Simulation summary

We ran hybrid DFT (HSE06) on a (112̄0) slab of rhombohedral Sn₂Pb₃Se₂Te₃ (space group R3m) (6.6 Å thick film) and found that its calculated direct band gap is 0.994 eV.
When orthorhombic Ag₃Au₅Sn intermetallic (space group Imm2) is calculated with optB88-vdW, the DOS within ~0.4 eV of EF is 0.282 states/eV per atom.
When a neutral Hf monovacancy (V_{Hf}) in monoclinic ordered Hf₀.₅Ti₀.₅Se₁.₅Te₀.₅ (space group Pm) (supercell size: 24 atoms) is calculated with vdW-DF3-opt2 (remark: doubtful: the cell, or its vacuum, may be too small for this result), the DOS within ~0.4 eV of EF is 0.354 states/eV per atom.
When a neutral N monovacancy (V_{N}) in rhombohedral MgZr₂N (magnesium zirconium nitride) (space group R3m) (supercell size: 28 atoms) is calculated with DFT (PBEsol), the DOS within ~0.4 eV of EF is 0.714 states/eV per atom.
When Cu substituting for Mg (Cu_{Mg}) (site 3 of 3) in monoclinic Mg₃Cd₂Zn₂O₇ (magnesium cadmium zinc oxide) (space group Cm) (site fraction 1/9) is calculated with DFT (r2SCAN), the a-axis length is 11.04 Å, the unit-cell edge length b is 3.331 Å, the c is 9.854 Å, the mean dopant–neighbour distance over the 4 closest atoms is 1.990 Å and the per-atom volume change ΔV/V0 is -0.291 %.
We ran DFT (r2SCAN) on Mo substituting for Cr (Mo_{Cr}) in hexagonal CrRu₃ intermetallic (space group P6̄m2) (site fraction 1/9) and found that its substitutional energy is -0.36 eV.
We ran hybrid DFT (HSE06) on a (001) slab of B20 NiSi (8.9 Å thick film) and found that its calculated bandgap is 0.00 eV. Measurements on bulk NiSi (Pnma) find a band gap of 0 eV (metallic, no gap).
When monoclinic Hf₃Pt₂Se₁₀ (hafnium platinum selenide) (space group C2/m) is calculated with HSE06+D3(BJ), the E_f is -1.07 eV/atom.
When a (100) slab of monoclinic ZnNa₂PH (space group P2₁/m) (17.9 Å thick film) is calculated with hybrid DFT (HSE06), the ionization potential (IP) is 2.53 eV.
We ran DFT (LDA) on a (110) slab of tetragonal Ta₃Ru₂Al intermetallic (space group P4/mmm) (8.4 Å thick film) and found that its DOS within ~0.2 eV of EF is 0.615 states/eV per atom.
We ran DFT (r2SCAN) on tetragonal Ir₂CoNi intermetallic (space group I4̄m2) and found that its K0 is 319 GPa.
When Bi substituting for S (Bi_{S}) in monoclinic HgCu₂SiS₂Te₂ (space group C2) (site fraction 1/8) is calculated with PBEsol+D3(BJ), the calculated electronic gap between occupied and empty levels is 0.000 eV.
We ran hybrid DFT (HSE06) on the (10-10) surface of Fe7Co2 (space group P-3m1) (13.7 Å film) (remark: doubtful: it includes the strain energy of another functional's geometry) and found that its γ_surf is 2.38 J/m^2.
We ran hybrid DFT (HSE06) on a (101̄0) slab of hexagonal YRh₂Sn intermetallic (space group P6₃/mmc) (11.5 Å thick film) (remark: doubtful: it includes the strain energy of another functional's geometry) and found that its γ_surf is 1.69 J/m^2.
We ran DFT (r2SCAN) on Fe substituting for Zn (Fe_{Zn}) (next to 3 Se and 1 Te) in monoclinic ordered ZnSe₀.₈Te₀.₂ (space group Cm) (site fraction 1/15) and found that its net spin magnetisation per cell is 4 μ_B and its largest local spin magnetic moment μ_spin is 3.425 μ_B.
We ran DFT (r2SCAN) on monoclinic Y₂HoCs₃Se₆ (yttrium holmium cesium selenide) (space group C2/m) (remark: doubtful) and found that its electron effective mass m* is 9.05 m0.
When Sn substituting for Ti (Sn_{Ti}) in trigonal TiMnTe₄ (titanium manganese telluride) (space group P3̄m1) (site fraction 1/4) is calculated with DFT (LDA) (remark: doubtful), the net spin magnetisation per cell is 11.45 μ_B.
When a freestanding sheet of rhombohedral ThOI₂ (space group R3m) (2-layer stack) is calculated with HSE12, the ionization potential (IP) is 6.59 eV.
When a neutral Sr vacancy in Sr2Pd4Ge3Si (space group P-4m2) (30-atom cell) is calculated with DFT (PBEsol), the DOS within ~0.4 eV of EF is 0.525 states/eV per atom.
We ran DFT (r2SCAN) on Ni substituting for Al (Ni_{Al}) in cubic MoAl₁₂ intermetallic (space group Im3̄) (4.17% Ni doping) and found that its a-axis length is 7.496 Å, its mean dopant–neighbour distance over the 11 closest atoms is 2.732 Å and its per-atom volume change ΔV/V0 is -1.575 %.
We ran DFT (LDA) on trigonal SrRu₂O₆ (strontium ruthenium oxide) (space group P3̄1m) (remark: doubtful: it includes the strain energy of another functional's geometry) and found that its E_f is -1.81 eV/atom.
We ran AM05 on In substituting for Mo (In_{Mo}) (site 1 of 2) in beta′-MoO₃ (space group P2₁/c) (site fraction 1/8) (remark: doubtful) and found that its net spin magnetisation per cell is 2.995 μ_B.
We ran DFT (PBEsol) on tetragonal MoCu₅ intermetallic (space group P4/mmm) and found that its volume is 12.0 Å³/atom.
When a neutral Ge monovacancy (V_{Ge}) (site 1 of 4) in rhombohedral ordered Si₀.₅Ge₀.₅ (space group R3) (supercell size: 48 atoms) is calculated with DFT (PBEsol) (remark: doubtful), the net spin magnetisation per cell is 0.178 μ_B and the largest local spin magnetic moment μ_spin is 0.014 μ_B.
When the neutral Pt self-interstitial (Ptᵢ) in hexagonal ScPt₂Sn intermetallic (space group P6₃/mmc) (pure-element reservoirs, 32-atom supercell) is calculated with hybrid DFT (HSE06) (remark: doubtful: it includes the strain energy of another functional's geometry), the defect formation enthalpy ΔHf is -0.20 eV.
When a (110) slab of tetragonal MnCo₄ intermetallic (space group I4/m) (7.7 Å thick film) is calculated with DFT (r2SCAN), the net magnetic moment μ is 2.25 μB per atom.
We ran HSE06+D3 on rhombohedral MgTe (magnesium telluride) (space group R3̄m) and found that its volume is 32.9 Å³/atom. In the lab, MgTe (P63mc) shows a volume of 33.00 Å³/atom (diffraction).
We ran r2SCAN+D3(BJ)-ATM on a neutral Nb monovacancy (V_{Nb}) (13-fold site) in tetragonal Nb₂Te (niobium telluride) (space group P4/nmm) (24-site supercell, μ_Te at the Te-rich limit) and found that its defect formation enthalpy ΔHf is 1.33 eV.
We ran DFT (PBEsol) on tetragonal Fe₂NiPt intermetallic (space group P4/mmm) and found that its net magnetic moment μ is 1.60 μB per atom.
When the (010) surface of Zr2TiC2 (space group C2/m) (7.0 Å film) is calculated with DFT (LDA), the vacuum work function is 3.47 eV.
When In substituting for Cu (In_{Cu}) in 2H-AlCuO₂ (space group P6₃/mmc) (site fraction 1/8) is calculated with hybrid DFT (HSE06), the calculated largest gap near EF is 0.447 eV and the calculated electronic gap between occupied and empty levels is 0.411 eV.
When a (001) slab of tetragonal ordered Ta₀.₅Nb₀.₅C (space group I4₁/amd) (4.4 Å thick film) is calculated with DFT (r2SCAN), the ⟨dNN⟩ is 2.139 Å, the film thickness (nucleus to nucleus) is 2.309 Å and the smallest interatomic separation is 2.112 Å.